Calculated properties

Task: estimate the r2SCAN meta-GGA result for Ca$_{8}$MnSi$_{2}$O$_{14}$ in C2.
Answer: magnetic moment per atom 0.12 μ_B/atom

Q: What does DFT (PBE) give for VZr3N4 in Cmmm (on the lattice of HfZr3N4)?
A: The magnetic moment per atom is 0.20 μ_B/atom.

Task: estimate the DFT (PBE) result for Mn$_{2}$Ag$_{4}$GaSi in R-3m.
Answer: magnetic moment per atom 1.01 μ_B/atom

Q: What does PBE+U give for EuPt4In2Al2 in P63/mmc?
A: The magnetic moment per atom is 0.79 μ_B/atom.

Task: estimate the DFT (PBE) result for CoCu$_{2}$ in I4/mmm.
Answer: magnetic moment per atom 0.52 μ_B/atom

Q: What does DFT (PBE) give for Mn$_{4}$FeNiB$_{4}$ in C2/m?
A: The magnetic moment per atom is 0.77 μ_B/atom.

Q: What does DFT (PBE) give for Sr$_{2}$FeO$_{3}$Cl in P4/nmm (in the ferromagnetic phase)?
A: The magnetic moment per atom is 0.63 μ_B/atom.

Task: estimate the DFT (PBEsol) result for shandite Co$_{3}$Sn$_{2}$S$_{2}$ (+1% (0001) biaxial strain).
Answer: magnetic moment per atom 0.14 μ_B/atom
Experimentally, unstrained Co3Sn2S2 (R-3m) has a saturation moment per atom of 0.1314 μB (single crystal, magnetisation).

Task: estimate the DFT (PBE) result for RhCo in P-6m2 (-1% (0001) biaxial strain).
Answer: magnetic moment per atom 1.26 μ_B/atom

Q: What does DFT (PBEsol) give for NiFe in Fmmm (uniaxial [100] strain of -2%)?
A: The magnetic moment per atom is 1.55 μ_B/atom.
As measured, unstrained NiFe (alloy, Fm-3m) has a saturation moment per atom of 1.64 μB (magnetic induction).

Task: estimate the HSE06 hybrid DFT result for Sr$_{2}$NiMoO$_{6}$ in I4/m.
Answer: magnetic moment per atom 0.20 μ_B/atom

Task: estimate the WC result for MnCoPt$_{3}$Ni$_{3}$ in P-4m2 (-0.75% (001) biaxial strain).
Answer: magnetic moment per atom 0.04 μ_B/atom